Calculated properties

## WNi₁₀Cu₆Al (Pmm2)
r²SCAN results
calculated band gap: 0.00 eV

## Bi2MnS4 (C2/m)
r2SCAN+rVV10 results
largest atomic moment: 4.33 μB
magnetisation: 0.00 T
lead of parallel spins over the best other order: -16 meV per magnetic atom

## Li₂SiH₆ (P4₂/mnm)
r²SCAN results
volume: 8.0 Å³ per atom

## In5Te (Cm)
r²SCAN results
density: 6.65 g/cm³
cohesive energy: 2.47 eV/atom
states at Fermi level: 0.41 per eV per atom

## LiMoO₂(AsO₄) (Pna2₁)
r2SCAN+rVV10 results
density: 3.75 g/cm³
energy above competing phases: 61 meV/atom
cohesive energy: 4.94 eV/atom
measured: density 4.43 g/cm³ (X-ray density)

## Cu₁₁MnSiO₄(PO₄)₃ (P1)
r2SCANh results
largest atomic moment: 4.07 μB
magnetisation: 0.00 T
lead of parallel spins over the best other order: -2 meV per magnetic atom

## Li₆Cd₂ZnSi₃Se₁₂ (Pc)
r2SCAN+rVV10 results
volume: 23.4 Å³ per atom

## TiSb(PO₄)₃ (R-3)
r2SCAN+U+rVV10 results
volume: 12.9 Å³ per atom

## half-Heusler NbCoSb
r²SCAN results
density: 8.64 g/cm³
energy above competing phases: 159 meV/atom
cohesive energy: 4.76 eV/atom
states at Fermi level: 1.14 per eV per atom
measured: density 8.844 g/cm³ (half-Heusler, polycrystal, from lattice constant, hot pressed at 900 C, X-ray density)

## CsSc₁₆Hf₆Te₃₆ (P2/m)
r2SCAN+rVV10 results
calculated band gap: 0.00 eV

## tetradymite-type Sb₂Te₂Se
HSE results
calculated least direct gap: 0.36 eV
measured: band gap 0.34 eV (296 K, optical transmission)

## LiCl·H2O (Pmma)
r2SCAN+rVV10 results
density: 1.76 g/cm³
cohesive energy: 3.58 eV/atom
measured: LiCl(H2O) (phase not stated): density 1.8 g/cm³

## Cr2B9P13 (P3m1)
r²SCAN results
bulk modulus: 164 GPa

## NdAgTi₂O₆ (Pmc2₁)
HSE results
remark: 4f levels left out
calculated band gap: 3.74 eV

## La15AgO24 (I4/m), (321) surface
r²SCAN results
remark: may be polar
surface energy: 1.03 J/m²

## KNbTe₂ (P2₁/m)
r2SCAN+rVV10 results
bulk modulus: 45 GPa

## Zr6Pd2Au (I4/mmm)
r²SCAN results
energy of formation: -0.48 eV per atom

## Ni2TiAl (Fm-3m)
r²SCAN results
shear modulus: 71 GPa
Young's modulus: 189 GPa
measured: Ni2TiAl (phase not stated): Young's modulus 262.3 GPa (reaction phase in brazed joint, nanoindentation)

## Cu₃O (I-4m2)
r²SCAN results
volume: 12.1 Å³ per atom

## CsCu3S2 (P-3m1)
r2SCAN+rVV10 results
net moment: 0.00 μB per atom

## Ag2CuPSe4 (P1), no spin
HSE06+D3 results
calculated band gap: 1.73 eV

## SrZn15S16 (Pc)
r2SCANh results
volume: 20.2 Å³ per atom

## Sr3ZrSi2O9 (P-3m1)
r²SCAN results
net moment: 0.00 μB per atom

## LaGa6 (C2/m)
r²SCAN results
energy of formation: -0.42 eV per atom